[r²SCAN+D4] InAlBP3 (space group P3m1), (11-20) surface, 5.6 Å film: calculated smallest direct gap = 0.883 eV
[DFT-HSE06] MgAg2GeO4(100) slab (space group #82), t_film = 12.5 Å: calculated smallest direct gap = 1.779 eV
[DFT-r2SCAN] InAl2As2Sb (space group #119): calculated smallest direct gap = 1.124 eV
[EV93] ordered Cd0.6Hg0.4S0.2Te0.8(11-20) slab (space group #160), t_film = 9.0 Å: calculated smallest direct gap = 1.371 eV
[HISS] NaSe(11-20) slab (space group #194), t_film = 11.6 Å: calculated smallest direct gap = 1.957 eV
[HISS] ordered CdSe0.6Te0.4 (space group #119): calculated smallest direct gap = 1.651 eV; vs experiment: CdSe0.6Te0.4 (hexagonal, P63mc): band gap = 1.55 eV (film, optical absorption)
[DFT-PBEsol] Cs2HOCl, (010)-oriented film, roughly 9 angstroms thick, using the ordered phase's crystallographic axes, outermost cesium atoms replaced by rubidium: calculated smallest direct gap = 3.327 eV
[DFT-HSE06] ordered Mg0.25Zn0.75Te, (11-20)-oriented film, ~11 Å thick, outermost Te replaced by O: calculated smallest direct gap = 2.690 eV
[DFT-PBEsol] BaTaRhO6(11-20) slab (space group #149), t_film = 5.3 Å: calculated smallest direct gap = 0.409 eV
[DFT-HSE06] ZnTiO3(010) slab (space group #36), t_film = 6.8 Å: calculated smallest direct gap = 3.967 eV; vs experiment: bulk ZnTiO3 (R-3): band gap = 3.1 eV
[DFT-r2SCAN] Mg2RuH6 (space group Fm-3m): calculated smallest direct gap = 3.511 eV
[DFT (LDA)] ScInS3 (space group P21/m), sheet, 2 layers: calculated smallest direct gap = 1.847 eV
[DFT-HSE06] K2NaNbO4(100) slab (space group #82), t_film = 5.7 Å: calculated smallest direct gap = 4.985 eV
[HSE12s] Li4OBr2(100) slab (space group #139), t_film = 3.9 Å: calculated smallest direct gap = 5.421 eV
[vdW-DF] Y2GeCl2 (space group #166), 2D sheet, 1-layer: calculated smallest direct gap = 0.662 eV
[DFT (LDA)] InAlSe3 (space group #160): calculated smallest direct gap = 0.602 eV
[HSE12] Fr2Se, (110)-oriented film, ~15 Å thick, outermost Fr replaced by K: calculated smallest direct gap = 2.347 eV
[HSE06@PBE] orthorhombic KCNS(010) slab, t_film = 13.1 Å: calculated smallest direct gap = 5.375 eV
[HSE06+D3(BJ)] GaSF (space group P3m1), sheet, 1 layer: calculated smallest direct gap = 4.785 eV
[DFT-HSE06] LiBeAs(11-20) slab (space group #186), t_film = 3.8 Å: calculated smallest direct gap = 1.742 eV
[DFT-PBEsol] Pb3CdS4(100) slab (space group #44), t_film = 4.1 Å: calculated smallest direct gap = 2.166 eV
[DFT-HSE06] La4N2SSe2 (space group C2/m), (010) surface, 4.0 Å film: calculated smallest direct gap = 2.192 eV
[HSEsol] ordered PbS0.5Se0.5(001) slab (space group #141), t_film = 9.0 Å: calculated smallest direct gap = 1.113 eV; vs experiment: bulk PbS0.5Se0.5 (alloy, Fm-3m): band gap = 0.33 eV (300 K)
[WC] Ba3CrN3 (space group P63/m), (0001) surface, 5.4 Å film: calculated smallest direct gap = 0.650 eV
[DFT-HSE06] CaRhSiN(100) slab (space group #129), t_film = 3.9 Å: calculated smallest direct gap = 0.651 eV
[r²SCAN+rVV10] CdGeBr4 (space group #12), 2D sheet, 2L: calculated smallest direct gap = 3.208 eV
[DFT-HSE06] PdS(101) slab (space group #131), t_film = 12.1 Å: calculated smallest direct gap = 1.279 eV; vs experiment: bulk PdS (P42/m): band gap = 1.6 eV
[HSE12s] ordered Cd0.2Hg0.8S0.2Te0.8(100) slab (space group #44), t_film = 9.0 Å: calculated smallest direct gap = 1.492 eV
[SCAN+rVV10] Pb3CdS2Se2(11-20) slab (space group #166), t_film = 8.3 Å: calculated smallest direct gap = 1.671 eV
[DFT-HSE06] Ba4PI5 (space group #12): calculated smallest direct gap = 2.496 eV
[HISS] SrCO3(110) slab (space group #40), t_film = 10.7 Å: calculated smallest direct gap = 6.655 eV
[DFT-HSE06] RbKCdO2 (space group I4mm), (110) surface, 11.3 Å film: calculated smallest direct gap = 3.019 eV